compound & symmetry & case & experiment & functional & remark & result \\
\hline
layered hexagonal aluminium nitride(10$\bar{1}$0) & - & 11.5-Å-thick slab & AlN (P63mc): ionisation energy = 9.5 eV (air-exposed epitaxial film, unchanged after sputter and anneal, synchrotron ARUPS) & HSE06@PBE & - & ionization potential 5.48 eV \\
YNbO4 & P2/c & (001) surface, 10.5 Å film & bulk YNbO4 (monoclinic fergusonite, C2/c): band gap = 4.56 eV (powder, 300 K, diffuse reflectance) & DFT (r2SCAN) & - & computed E$_{gap}$ 3.94 eV \\
SnSSe & P3m1, #156 & As on the S site (site 2 of 2), site fraction 1/8 & - & PBE+D3(BJ) & - & substitution energy 1.67 eV \\
corundum-type gallia & - & - & Ga2O3 (C2/m): formation enthalpy = -1089 kJ/mol (298.15 K) & DFT-PBE & doubtful: it includes the strain energy of another functional's geometry & formation energy per atom -1.77 eV per atom \\
TaVN$_{2}$ & Imm2, #44 & - & - & DFT-PBEsol & - & V/N 9.6 Å3/atom \\
Ge5SiP6 & Cm & sheet, 2 layers & - & PBE0@PBE & - & computed E$_{gap}$ 1.93 eV \\
AlB$_{3}$N$_{4}$ & - & two-dimensional crystal & - & RPBE & - & conduction band minimum below the vacuum level 0.83 eV \\
InGa3Se4 & P3m1 & neutral In-on-Ga antisite (site 1 of 3), 32-atom cell, from the pure elements & - & PBE+D3(BJ) & doubtful & ΔE$_{f}$ 0.18 eV \\
IrRhAl2 & P4/mmm & (110) surface, 10.5 Å film & - & DFT (LDA) & - & electron work function 5.24 eV \\
CdCl2 & R-3m & sheet, 1 layer & - & DFT (LDA) & - & conduction band minimum below the vacuum level 4.47 eV \\
HfNbC$_{2}$(1 1 0) & P4/mmm, #123 & 9.1-Å-thick slab & - & DFT-PBE & - & density of electronic states g(E) within roughly 0.2 eV on either side of the Fermi level 0.239 states/eV per atom \\
ordered Cd$_{0.2}$Zn$_{0.8}$O & Cm, #8 & - & - & DFT-PBE & - & average nearest-neighbor distance around Zn (CN = 4) 2.006 angstrom \\
zinc-blende mercury(II) selenide(1 1 0) & F$\bar{4}$3m, #216 & 8.7-Å-thick slab & bulk HgSe (F-43m): band gap = 0.0 eV (zero-gap material) & r2SCAN+rVV10 & - & computed direct band gap 0.811 eV \\
Li$_{2}$ZrTeO$_{6}$ & R3, #146 & Cd on the Li site (site 2 of 2), site fraction 1/8 & - & DFT-PBE & - & a-axis length 5.314 angstrom; unit-cell edge length c 14.07 angstrom; average nearest-neighbor distance at the 3-coordinate dopant site 2.173 angstrom; ΔV/V (per-atom volumes) 3.864 % \\
HfSnSe$_{4}$ & P$\bar{3}$m1, #164 & neutral Hf vacancy, simulation box of 24 atoms & - & DFT-PBE & doubtful: the moment doesn't fit the electron count, so bands are partly filled on this k-mesh & net spin magnetisation per cell 0.546 Bohr magnetons; largest single-site spin moment (m$_{max}$) 0.103 Bohr magnetons \\
TaSeTe & R3m & sheet, 4 layers & - & optB88-vdW & - & density of electronic states g(E) within roughly 0.2 eV on either side of the Fermi level 0.871 states/eV per atom \\
Ge$_{2}$SbGaTe$_{5}$ & P3m1, #156 & Mg on the Ga site, site fraction 1/4 & - & PET-OMat-S (machine-learned potential) & doubtful: it includes the strain energy of another functional's geometry & substitution energy -1.09 eV \\
dhcp aluminium(0001) & P6$_{3}$/mmc, #194 & 11.8-Å-thick slab & Al (Fm-3m): work function = 4.08 eV (approximate, electrode metal) & SCAN & - & electron work function 4.06 eV \\
NbCoPb & F$\bar{4}$3m, #216 & W on the Nb site, site fraction 1/8 & - & DFT-PBEsol & - & a-axis length 5.970 angstrom; average nearest-neighbor distance at the 4-coordinate dopant site 2.537 angstrom; ΔV/V (per-atom volumes) -0.368 % \\
TiGeSi & C2/c, #15 & - & - & DFT-PBEsol & doubtful: it includes the strain energy of another functional's geometry & formation energy per atom -0.57 eV per atom \\
ordered K$_{0.5}$Na$_{0.5}$H & - & (110) thin film, ≈10-Å-thick layer, film plane {100} in the underlying cubic frame, outermost K exchanged for Rb & - & LAK & - & ionization potential 3.35 eV \\
LiSr$_{3}$AsO$_{6}$ & R$\bar{3}$c, #167 & - & - & DFT-PBEsol & - & directionally averaged hole effective mass (harmonic mean) 1.984 m_e; Hill-averaged shear modulus G$_{H}$ 59.71 GPa; Young's modulus (Voigt–Reuss–Hill average) 151.4 GPa; single-crystal elastic constant C11 213.1 GPa; single-crystal elastic constant C12 82.28 GPa; single-crystal elastic constant C13 49.82 GPa \\
Fe$_{2}$CoPt & Cmcm, #63 & - & - & DFT-PBEsol & - & density of electronic states g(E) within roughly 0.2 eV on either side of the Fermi level 0.822 states/eV per atom; electron spin polarization in an energy window around E$_{F}$ -52.81 %; largest single-site spin moment (m$_{max}$) 2.672 Bohr magnetons \\
MgPb(0 0 1) & C2/m, #12 & 21.4-Å-thick slab & - & DFT-PBE & - & average nearest-neighbor distance ⟨d$_{NN}$⟩ 3.173 angstrom; slab thickness between the outermost nuclei 19.18 angstrom; shortest interatomic distance 3.160 angstrom \\
ordered YAl$_{2}$In$_{0.5}$Ga$_{0.5}$N$_{4}$ & C2/m, #12 & - & - & DFT (r2SCAN) & doubtful: it includes the strain energy of another functional's geometry & formation energy per atom -1.07 eV per atom \\
Mn$_{4}$Fe$_{8}$CoNi$_{3}$ & I4mm, #107 & - & - & SevenNet-l3i5 (machine-learned potential) & - & formation energy per atom -0.02 eV per atom \\
HfS2 & I-42d & (110) surface, 7.8 Å film & - & PBE0@PBE & doubtful: the cells may differ in a second way, such as a distortion that only some of them made, so their differences needn't come from the stated change & conduction band minimum below the vacuum level 4.08 eV \\
Mn$_{2}$ZnAl(1 1 0) & P4/mmm, #123 & 5.8-Å-thick slab & - & DFT-PBEsol & - & electron work function 4.11 eV \\
CuAl$_{7}$ & P2/m, #10 & Sn on the Al site (site 2 of 5), site fraction 1/28 & - & r2SCAN+rVV10 & - & density of electronic states g(E) within roughly 0.4 eV on either side of the Fermi level 0.368 states/eV per atom \\
β-indium(II) selenide & - & - & InSe (γ, R3m): hole mass = 0.17 m_e (along c, photoluminescence) & DFT (LDA) & doubtful: the gap is so narrow that the bands may be inverted & directionally averaged hole effective mass (harmonic mean) 0.088 m_e \\
Na3AgLi4S4 & P-43m & - & - & SevenNet-0 (machine-learned potential) & - & bulk modulus 38 GPa \\
ordered Ga$_{0.8}$Al$_{0.2}$P$_{0.2}$As$_{0.8}$ & Imm2, #44 & - & - & MACE-MPA-0 (machine-learned potential) & - & bulk modulus 73 GPa \\